Computed values

Zr2SeTe3 [P3m1] was studied in rVV10, where its elastic constant C33 equals 39.46 GPa, its elastic constant C44 equals 5.49 GPa and its Poisson's ratio (Hill average) equals 0.323.
Mn6AlSnC2 [P4/mmm] was studied in GGA-PBEsol, where its formation energy equals -0.2 eV per atom.
FePt2Ni [Pmmm] was studied in EAM (force field), where its volume equals 13 Å³ per atom.
Within r²SCAN, InGa5P6 [P3m1] (+5.4% shear strain between [1-100] and [11-20]) is found to have a hole mass (harmonic mean over directions) of 0.342 m_e, an energy relative to the unstrained cell of 10.12 meV/atom and a shear stress of 2.826 GPa.
Within GFN1-xTB (tight binding), NbMoReWS8 [Pmm2] (+2% biaxial strain in the (010) plane) (remark: doubtful: it relaxed to a cell whose proportions differ from the given one's by over 8%) is found to have a volume of 17 Å³ per atom.
Within LDA, SnGe3SSe3 [Pm] (at 4 GPa) is found to have a volume of 21 Å³ per atom.
Within LDA, PtPdNi2Si4 [Pm] (-2% biaxial strain in the (010) plane) is found to have a density of states within about 0.2 eV of the Fermi level of 0.304 states/eV per atom, an energy relative to the unstrained cell of 6.654 meV/atom and a mean in-plane stress, positive in tension of -4.147 GPa.
SnGe10Si [Pm] was studied in r²SCAN, where its shortest distance from Sn to its first shell of neighbours equals 2.567 Å and its longest distance from Sn to its first shell of neighbours equals 2.617 Å.
Within GGA-PBEsol, Cs2Ag2TiSe4 [P42/mcm] is found to have an elastic constant C13 of 16.43 GPa, an elastic constant C33 of 35.66 GPa, an elastic constant C44 of 12.74 GPa, a Poisson's ratio (Hill average) of 0.273, a longitudinal speed of sound in a polycrystal of 2.889 km/s and a transverse speed of sound in a polycrystal of 1.615 km/s.
Gd2Co15Ni2 [R-3m] was studied in PBE+U, where its formation energy equals -0.1 eV per atom.
In the lab, unstrained GaP (F-43m) shows a volume of 20.24 Å³/atom (diffraction). wurtzite gallium monophosphide [P63mc] (+1.5% biaxial strain in the (0001) plane) was studied in GFN1-xTB (tight binding), where its volume equals 23 Å³ per atom.
Within rev-vdW-DF2, SnMoS4 [P3m1] (at 4 GPa) is found to have a volume of 19 Å³ per atom.
Cu2NCl [C2] (on the lattice of Cu2NBr) was studied in GGA-PBEsol, where its mean Fermi velocity equals 2.206 10⁵ m/s.
Within LDA, Ge4SSe2Te [Pm] is found to have a hole mass (harmonic mean over directions) of 0.319 m_e.
IrAl3 [R-3m] (-2.4% uniaxial strain along [1-100]) was studied in LAK, where its density of states within about 0.2 eV of the Fermi level equals 0.347 states/eV per atom.
Measurements on unstrained GaN (P63mc) find a highest zone-centre phonon of 692 cm⁻¹ (300 K, inelastic x-ray scattering). wurtzite gallium mononitride [P63mc] (+1.5% shear strain between [1-100] and [0001]) was studied in GGA-PBEsol (remark: without LO-TO splitting), where its highest zone-center phonon frequency equals 677 cm⁻¹.
TiMoSe4 [Pmma] (at 1 GPa) was studied in PBE+D3(BJ), where its lattice constant a equals 12.29 Å, its lattice constant b equals 3.316 Å, its lattice constant c equals 5.833 Å, its density equals 6.420 g/cm³, its mean distance to the nearest neighbour equals 2.524 Å and its shortest distance from Ti to its first shell of neighbours equals 2.524 Å.
Within GGA-PBE, HgMnAl4Se8 [F-43m] (remark: not the ground state) is found to have a hole mass (harmonic mean over directions) of 0.486 m_e and a largest spin moment on one atom of 4.737 μB.
Within HSE, Cd3HgSe3Te [P3m1] is found to have a calculated smallest direct gap of 0.515 eV.
MnFePtNi9 [P4mm] was studied in GGA-PBE, where its lattice constant a equals 3.593 Å, its lattice constant c equals 10.77 Å, its density equals 9.960 g/cm³, its mean distance to the nearest neighbour equals 2.512 Å, its shortest distance from Fe to its first shell of neighbours equals 2.491 Å and its longest distance from Fe to its first shell of neighbours equals 2.540 Å.
Within PET-MAD-S 1.6 (machine-learned potential), Hf3Nb2O10 [I4/mmm] is found to have a volume of 11 Å³ per atom.
Within MACE-MPA-0 (machine-learned potential), Li2NbBiO6 [R3] (+1% uniaxial strain along [0001]) is found to have an energy relative to the unstrained cell of 0.443 meV/atom and a uniaxial stress, positive in tension of 1.150 GPa.
V3Pt [Pm-3n] (on the lattice of V3Co) was studied in GGA-PBEsol, where its density of states within about 0.2 eV of the Fermi level equals 1.228 states/eV per atom.
Within PBE+U, Y4Mn3ZnO12 [P-1] is found to have a net magnetic moment of 0.6 μB per atom.
Measurements on LaTiO3 (phase not stated) find a saturation moment per atom of 0.0014 μB (4.2 K, weak ferromagnet). LaTiO3 [P3m1] was studied in revPBE, where its net magnetic moment equals 0.2 μB per atom.
ZrPtSe4 [P2/m] (at 0.5 GPa) was studied in GFN1-xTB (tight binding) (remark: doubtful: it relaxed to a cell whose proportions differ from the given one's by over 8%), where its density of states within about 0.2 eV of the Fermi level equals 0.161 states/eV per atom.
Within LDA, SnGeSe2 [Pmn21] is found to have a volume of 24 Å³ per atom.
Within GGA-PBE, a sheet of Sb2Te3 (-1% biaxial strain in its plane) (remark: without LO-TO splitting) is found to have a highest zone-center phonon frequency of 173 cm⁻¹.
Within GGA-PBEsol, TiPdZn2 [Fm-3m] is found to have a volume of 14 Å³ per atom.
Within GGA-PBE, cadmium monoantimonide [Pbca] (-3% biaxial strain in the (010) plane) is found to have a longest distance from Sb to its first shell of neighbours of 3.117 Å and a strain normal to the (010) plane of 2.901 %.
When unstrained KNbSe2 (P63/mmc) is measured, the volume is 22.34 Å³/atom (diffraction). KNbSe2 [P63/mmc] (-1% biaxial strain in the (0001) plane) was studied in GGA-PBEsol, where its volume equals 22 Å³ per atom.
Within GGA-PBEsol, Ga4Al2P5As [Pmm2] (at 2 GPa) is found to have a longest distance from Ga to its first shell of neighbours of 2.406 Å and a change in volume of -2.262 %.